Task: estimate the r2SCAN result for hexagonal titanium diboride ((0001) in-plane biaxial strain of -4.5%).
Answer: e-ph resistivity at 300 K (I ∥ ab) 4.433 μΩ·cm, ρ_ph(300 K) along c 5.125 μΩ·cm, electron-phonon coupling constant λ 0.103 and electron mean free path (EMFP) at 300 K 49.87 nm
Experiment gives unstrained TiB2 (P6/mmm) a resistivity of 6.6 μΩ cm (single crystal, 298 K, four-point ac impedance) and a resistivity of 6.5 μΩ cm (single crystal, along c, 293 K).

Q: What does PBEsol give for rutile-type ruthenium(IV) oxide ([001] axis strained uniaxially by +1%)?
A: The e-ph resistivity at 300 K (I ∥ ab) is 35.70 μΩ·cm, the ρ_ph(300 K) along c is 38.18 μΩ·cm, the electron-phonon coupling constant λ is 0.755 and the electron mean free path (EMFP) at 300 K is 4.551 nm.
In experiments on unstrained RuO2 (P42/mnm), the resistivity is 35.2 μΩ cm (295 K) and the resistivity is 36 μΩ cm (along c, 295 K, AC four-probe).

Q: What does PBEsol give for NbMoSiC (space group No. 187) (with the lattice vectors of NbMoAlC)?
A: The e-ph resistivity at 300 K (I ∥ ab) is 48.37 μΩ·cm, the ρ_ph(300 K) along c is 117.7 μΩ·cm, the electron-phonon coupling constant λ is 1.296 and the electron mean free path (EMFP) at 300 K is 1.752 nm.

Task: estimate the r2SCAN result for γ-CuTi-type TiAg.
Answer: e-ph resistivity at 300 K (I ∥ ab) 8.201 μΩ·cm and electron mean free path (EMFP) at 300 K 20.94 nm